Computed values

Task: estimate the r²SCAN result for bismuth incorporated on the cadmium sublattice (BiCd) in Rb2MgCdF6 (P4/mmm, tetragonal) (substitution level 1/4).
Answer: energy of substitution 3.64 eV

Q: What does BEEF-vdW give for Ga substituting for Si in Ag2ZnSiTe4 (I-42m) (1 in 5) (remark: doubtful: it includes the strain energy of another functional's geometry)?
A: The energy of substitution is -0.78 eV.

Q: What does r²SCAN give for a (110)-oriented lead hafnate surface (C2/m, monoclinic) (3.7 Å thin film)?
A: The electron affinity (EA) is 1.79 eV.

Q: What does SCAN+rVV10 give for CaPd3Au2 (R-3m)?
A: The N(E) within ~0.4 eV of EF is 0.524 states/eV per atom.

Q: What does r²SCAN give for a neutral ruthenium vacancy defect (VRu) in NaSr2RuO6 (P2_1/c, monoclinic) (calculated in a cell of 40 atoms) (remark: doubtful)?
A: The maximum local spin moment is 0.819 Bohr magnetons.

Q: What does PBEsol+D3 give for the (100) surface of SrCaHgAs2 (Cmc21) (8.7 Å film)?
A: The electron affinity (EA) is 3.01 eV.

Task: estimate the HSE result for oxygen incorporated on the nitrogen sublattice (ON) in CaSnN2 (I-42d, tetragonal) (substitution level 1/16).
Answer: calculated largest eigenvalue gap in the neighborhood of the Fermi level 2.076 eV and calculated occupied-unoccupied gap 0.000 eV
In experiments on undoped CaSnN2 (R-3m), the band gap is 2.3 eV (UV-vis diffuse reflectance).

Q: What does HSE give for Ti6CN2O3 (C2/m, monoclinic)?
A: The calculated band-gap energy is 0.00 eV.